Computed values

| Formula | Symmetry | Functional | Result | lab value |
|---|---|---|---|---|
| PbCdP2Se6 | P21 | r2SCANh | theoretical smallest valence-to-conduction band separation at the same k-point 2.43 eV; mass density 5.31 g/cm³ | - |
| Mg(ClO2)2 (magnesium chlorite) | #4 | r2SCAN+rVV10 | theoretical smallest valence-to-conduction band separation at the same k-point 2.69 eV | - |
| BiSeI | Pnma | hybrid DFT (HSE06) | theoretical smallest valence-to-conduction band separation at the same k-point 2.22 eV | BiSeI (Pnma): smallest direct gap = 1.39 eV (film, room-temperature photoluminescence peak) |
| Na2TlBO3 | #59 | hybrid DFT (HSE06) | theoretical smallest valence-to-conduction band separation at the same k-point 3.71 eV | - |
| K4HgSb2 | #166 | hybrid DFT (HSE06) | theoretical smallest valence-to-conduction band separation at the same k-point 1.55 eV | - |
| Y2ThC2Br2 | R-3m | HSE06+D3 | theoretical smallest valence-to-conduction band separation at the same k-point 0.35 eV; mass density 6.48 g/cm³; energy relative to competing phases 14 meV atom⁻¹ | - |
| TlSe-type KInS2 | #140 | hybrid DFT (HSE06) | theoretical smallest valence-to-conduction band separation at the same k-point 3.30 eV | - |
| SiS2 (silicon disulfide) | #137 | hybrid DFT (HSE06) | theoretical smallest valence-to-conduction band separation at the same k-point 2.96 eV | - |
| Sr2NbN3 | #15 | hybrid DFT (HSE06) | theoretical smallest valence-to-conduction band separation at the same k-point 3.40 eV | - |
| Sr2AlSbO6 | P4/mmm | hybrid DFT (HSE06) | theoretical smallest valence-to-conduction band separation at the same k-point 4.02 eV; mass density 5.91 g/cm³; energy relative to competing phases 51 meV atom⁻¹ | - |
| monoclinic rubidium molybdate | - | hybrid DFT (HSE06) | theoretical smallest valence-to-conduction band separation at the same k-point 6.10 eV | - |
| Ag3TeBr | #9 | DFT (PBE) | theoretical smallest valence-to-conduction band separation at the same k-point 0.82 eV | - |
| AgTiF5 | #71 | hybrid DFT (HSE06) | theoretical smallest valence-to-conduction band separation at the same k-point 3.45 eV | - |
| orthorhombic Ca2Si | Pnma | DFT (r2SCAN) | theoretical smallest valence-to-conduction band separation at the same k-point 0.53 eV | band gap = 0.9 eV (298 K, from conductivity slope or optical absorption edge, not stated which) |
| aphthitalite (K1.5Na0.5SO4) | - | DFT (r2SCAN) | theoretical smallest valence-to-conduction band separation at the same k-point 6.47 eV | - |
| CsBr4Cl | #63 | hybrid DFT (HSE06) | theoretical smallest valence-to-conduction band separation at the same k-point 3.41 eV | - |